First-principles data

CeTi<sub>7</sub>Fe<sub>8</sub> (space group Pm-3m)
functional: r²SCAN
enthalpy of formation: -0.10 eV per atom

LiCaBi (space group F-43m)
functional: HSE
calculated direct band gap: 1.94 eV
mass per unit volume: 4.51 g/cm³

CsAu<sub>3</sub>Te<sub>2</sub> (space group P6<sub>3</sub>/mmc)
functional: r²SCAN
enthalpy of formation: -0.40 eV per atom

RhAl2 (space group P4/mmm)
functional: r²SCAN
mass per unit volume: 5.20 g/cm³
E<sub>hull</sub> (compound itself excluded from the hull): 127 meV per atom
E<sub>coh</sub>: 4.96 eV per atom
electronic density of states at the Fermi level N(E<sub>F</sub>): 0.40 per eV per atom

CrMoCl6 (space group Fdd2)
functional: GGA-PBE
mass per unit volume: 2.93 g/cm³
E<sub>hull</sub> (compound itself excluded from the hull): 35 meV per atom
E<sub>coh</sub>: 3.41 eV per atom

NaBeP (space group P4/nmm)
functional: HSEsol
magnetization M: 0.00 Bohr magnetons per atom

Na<sub>2</sub>Cu<sub>2</sub>TiS<sub>4</sub> (space group Cm)
functional: GGA-PBE
calculated direct band gap: 1.91 eV

CaNb<sub>2</sub>O<sub>4</sub> (space group Pnnm)
functional: GGA-PBE
enthalpy of formation: -2.63 eV per atom

Li<sub>2</sub>Ni<sub>3</sub>MnO<sub>8</sub> (space group R-3m)
functional: r²SCAN
mass per unit volume: 4.74 g/cm³
E<sub>hull</sub> (compound itself excluded from the hull): 18 meV per atom
E<sub>coh</sub>: 4.64 eV per atom
electronic density of states at the Fermi level N(E<sub>F</sub>): 0.30 per eV per atom

BaHgTl (space group P6<sub>3</sub>/mmc)
functional: r²SCAN
mass per unit volume: 9.01 g/cm³
E<sub>hull</sub> (compound itself excluded from the hull): 25 meV per atom
E<sub>coh</sub>: 2.05 eV per atom
electronic density of states at the Fermi level N(E<sub>F</sub>): 0.56 per eV per atom

MnB<sub>2</sub>O<sub>4</sub> (space group Ama2)
functional: r²SCAN+U
mass per unit volume: 3.95 g/cm³

CuPS (space group Cm)
functional: HSEsol
mean atomic volume: 18.2 Å3/atom

Ga4Se5S (space group P1)
functional: r²SCAN
mean atomic volume: 24.6 Å3/atom

Sr<sub>2</sub>Bi<sub>2</sub>O<sub>2</sub>Se<sub>3</sub> (space group C2/m)
functional: GGA-PBE
mass per unit volume: 6.27 g/cm³
E<sub>hull</sub> (compound itself excluded from the hull): -54 meV per atom
E<sub>coh</sub>: 4.01 eV per atom

Lu2O3 (space group R-3c)
functional: r²SCANh
calculated VBM–CBM gap: 5.59 eV
expt.: Lu2O3 (Ia-3): band gap 5.5 eV (optical edge)

Cr<sub>3</sub>F<sub>8</sub> (space group P-1)
functional: HSE
calculated direct band gap: 3.54 eV
mass per unit volume: 3.18 g/cm³

K<sub>2</sub>CuP (space group Cmcm)
functional: GGA-PBE
calculated VBM–CBM gap: 1.13 eV

Li<sub>2</sub>Hf<sub>2</sub>As<sub>3</sub> (space group R-3m)
functional: r²SCAN
enthalpy of formation: -1.02 eV per atom

LiScSe<sub>2</sub> (space group R-3m)
functional: r²SCAN
mean atomic volume: 20.6 Å3/atom

potassium phosphide (space group P6<sub>3</sub>/mmc)
functional: r²SCAN
mean atomic volume: 34.9 Å3/atom

Li2GaAlS4 (space group Pc)
functional: GGA-PBE
mean atomic volume: 20.4 Å3/atom

rhombohedral iron trifluoride
functional: HSE
enthalpy of formation: -2.69 eV per atom
expt.: formation enthalpy -1041.8 kJ/mol (D0_12, 298 K)

PdAg<sub>2</sub>Bi<sub>3</sub> (space group P6<sub>3</sub>/mcm)
functional: r²SCAN
bulk modulus: 70 GPa

AlPCl<sub>8</sub> (space group P-4)
functional: GGA-PBE
magnetization M: 0.00 Bohr magnetons per atom